K3Ta2AsS11 [#9]
functional: r2SCAN+rVV10
atomic volume: 24.4 Å^3/atom
lab value: volume = 24.22 Å³/atom (100 K, diffraction)